PBEsol gives tetragonal InAlAu₁₀Mn₂ (space group I4/mmm) a density of states within about 0.4 eV of the Fermi level of 0.453 states/eV per atom, a spin polarisation near the Fermi level of -31.54 %, a largest spin moment on one atom of 4.039 μB and an orbital moment of the most magnetic element of -0.019 μB. PBEsol+DMFT predicts that the (010) surface of CrRh2 (space group Cmcm) (13.7 Å film) has a largest lasting moment of a d shell in the paramagnet of 1.902 μB, a largest instantaneous moment of a d shell of 2.815 μB and a mass enhancement of the quasiparticles of 1.985. HSE06+D3 predicts that a sheet of TiCl2 (space group Fmm2) (3 layers) has a computed band gap of 1.36 eV. HSE06 predicts that the (112̄0) surface of trigonal Cu₇Pd₂ (space group P3̄1m) (t_film = 9.0 Å) has a work function of 4.52 eV. r2SCAN predicts that ZrPdGe (space group Pnma) has a lattice constant a of 6.712 Å, a lattice constant b of 3.960 Å and a lattice constant c of 7.737 Å. Experimentally, it has a = 6.677, b = 3.954, c = 7.702 Å (quoted from experiment, on the paper's own axes). PBEsol gives tetragonal Cu₃Ag (space group P4/mmm) a volume of 12.7 Å³ per atom. PET-MAD-S 1.6 (machine-learned potential) gives orthorhombic ZnBeSe₂ (space group Pmn2₁) a formation energy of -0.89 eV per atom. PBEsol gives an arsenic substitutional on aluminum (As_Al) (site 2 of 3) in hexagonal Al₅W (space group P6₃22) (1 of 40 replaced) (remark: doubtful) a substitution energy of 0.71 eV.